DFT results

Task: estimate the GGA-PBEsol result for Na2Ni3 in C2/m.
Answer: lattice constant a 6.046 Å, lattice constant b 9.214 Å, lattice constant c 3.958 Å, density 4.426 g/cm³, mean distance to the nearest neighbour 2.534 Å and mean distance from Ni to its 4 nearest neighbours 2.293 Å

Task: estimate the optB88-vdW result for Hf4RuCo in I422.
Answer: formation energy -0.38 eV per atom

Task: estimate the r²SCAN result for NaRhSe2 in R-3m (on the lattice of NaRhS2).
Answer: theoretical smallest direct gap 1.138 eV

As measured, Lu2Si2O7 (thortveitite type, monoclinic, C2/m) has a density of 6.23 g/cm³.
Task: estimate the HSE result for Lu2Si2O7 in Fd-3m.
Answer: density 7.997 g/cm³, mean distance to the nearest neighbour 1.879 Å, lattice constant a 9.512 Å and mean distance from the Lu site to its 2 nearest neighbours 2.059 Å

When unstrained Ta2O5 (phase not stated) is measured, the band gap is 4.2 eV (300 K).
Task: estimate the GAM result for Ta2O5 in Pmmn (+1.5% uniaxial strain along [010]).
Answer: theoretical band gap 2.91 eV

Task: estimate the r²SCAN result for Ti4RhCu in P4/mmm.
Answer: formation energy -0.39 eV per atom

When unstrained LuPO4 (I41/amd) is measured, the band gap is 8.27 eV (approximate value).
Q: What does sX-LDA give for zircon-type LuPO4 in I41/amd (+3% uniaxial strain along [001], other dimensions held)?
A: The theoretical smallest direct gap is 7.403 eV.

Q: What does LDA give for WFe3Si2 in P4/mmm (+0.75% uniaxial strain along [100])?
A: The density of states within about 0.2 eV of the Fermi level is 0.526 states/eV per atom.

Task: estimate the MACE-MPA-0 (machine-learned potential) result for Cu2GaFeTe4 in I-4.
Answer: formation energy -0.15 eV per atom

Q: What does HSE give for BiMoN3 in Pmc21 (remark: without LO-TO splitting)?
A: The highest zone-center phonon frequency is 962 cm⁻¹.

Q: What does MACE-MPA-0+D3(BJ) (machine-learned potential) give for Ca4N2ClI in P-6m2 (at 8 GPa)?
A: The lowest optical phonon at the zone centre (negative if imaginary) is 83.42 cm⁻¹.

In the lab, NiB (Cmcm) shows a band gap of 0 eV (metallic, no gap).
Task: estimate the GGA-PBEsol result for NiB in P21/m.
Answer: theoretical band gap 0.00 eV

Task: estimate the PET-OMAD-S (machine-learned potential) result for Rb2LiIrI6 in P-3m1 (at 4 GPa).
Answer: volume 30.2 Å³ per atom

Q: What does r²SCAN give for ordered Zr0.75Ti0.25Si in Cm?
A: The density of states within about 0.4 eV of the Fermi level is 0.362 states/eV per atom, the highest zone-centre vibration of the computed cell is 431.8 cm⁻¹ and the energy of mixing from ZrSi and TiSi in the Cmcm structure is 31.40 meV/atom.

Task: estimate the GGA-PBEsol result for SrCu2S2 in I4/mmm.
Answer: elastic constant C13 53.22 GPa, elastic constant C33 135.9 GPa, elastic constant C44 19.61 GPa, Poisson's ratio (Hill average) 0.330, longitudinal speed of sound in a polycrystal 4.753 km/s and transverse speed of sound in a polycrystal 2.393 km/s

Q: What does EAM (force field) give for WPd2Ag in P4/mmm?
A: The elastic constant C44 is 49.11 GPa, the Poisson's ratio (Hill average) is 0.381, the longitudinal speed of sound in a polycrystal is 3.663 km/s, the transverse speed of sound in a polycrystal is 1.607 km/s and the elastic Debye temperature is 212.7 K.

Task: estimate the PET-OMat-S (machine-learned potential) result for Ca2La4PdPt5 in I4/mmm.
Answer: volume 23.8 Å³ per atom

Q: What does LDA give for RbIO3 in R3m?
A: The formation energy is -1.33 eV per atom.

Q: What does LDA give for Be4SO7 in F-43m?
A: The volume is 7.7 Å³ per atom.

Task: estimate the GGA-PBEsol result for MgRuPdIn in F-43m.
Answer: lowest optical phonon at the zone centre (negative if imaginary) 156.9 cm⁻¹

Measurements on YNbO4 (M fergusonite (monoclinic), C2/c) find a highest zone-centre phonon of 832 cm⁻¹ (Raman-active modes only, Raman spectroscopy).
Q: What does r2SCAN+D3(BJ) give for YNbO4 in F-43m (remark: without LO-TO splitting)?
A: The highest zone-center phonon frequency is 961 cm⁻¹.

Task: estimate the HSE result for Ba4GeP in P4/mmm (remark: doubtful: it includes the strain energy of another functional's geometry).
Answer: formation energy -0.74 eV per atom

Q: What does HISS give for InGa2AlN2P2 in Pm?
A: The theoretical smallest direct gap is 0.172 eV.

Q: What does GGA-PBEsol give for TaNb2C3 in P-6m2 (remark: without LO-TO splitting)?
A: The highest zone-center phonon frequency is 694 cm⁻¹.

Q: What does PET-OMAD-S (machine-learned potential) give for InAl4SbAs4 in R3m (+1% biaxial strain in the (11-20) plane)?
A: The volume is 25.4 Å³ per atom.

Q: What does GGA-PBEsol give for MgPt3In2 in P-3m1?
A: The Drude plasma energy (mean over directions) is 7.505 eV, the Drude plasma energy (in the basal plane) is 7.551 eV, the Drude plasma energy (along c) is 7.413 eV, the resistivity times mean free path, ρλ (mean over directions) is 8.694 10⁻¹⁶ Ω m², the resistivity times mean free path, ρλ (in the basal plane) is 8.568 10⁻¹⁶ Ω m² and the resistivity times mean free path, ρλ (along c) is 8.958 10⁻¹⁶ Ω m².

Q: What does optB86b-vdW give for Ta3NbW2C3 in P3m1?
A: The volume is 13.4 Å³ per atom.

Task: estimate the r²SCAN result for Li2CdSiSe4 in I-4.
Answer: static dielectric constant 7.9

Q: What does HSE give for BeSiBi2 in I-42d?
A: The hole mass (harmonic mean over directions) is 0.090 m_e.

Q: What does r2SCAN+D3(BJ) give for HfSn3SSe7 in P3m1 (+1.2% biaxial strain in the (0001) plane)?
A: The lowest optical phonon at the zone centre (negative if imaginary) is 14.76 cm⁻¹.

Experimentally, Hf2Ge (I4/mcm) has a resistivity of 40 μΩ cm (polycrystal, 293 K, four-probe).
Q: What does r²SCAN give for Hf2Ge in I4/mcm?
A: The resistivity from phonons at 300 K (in the basal plane) is 35.38 μΩ cm, the resistivity from phonons at 300 K (along c) is 13.41 μΩ cm and the electrons' mean free path at 300 K is 9.472 nm.

Task: estimate the optB86b-vdW result for Li2SnGeSe3S in Cm (+0.8% biaxial strain in the (100) plane).
Answer: theoretical band gap 1.51 eV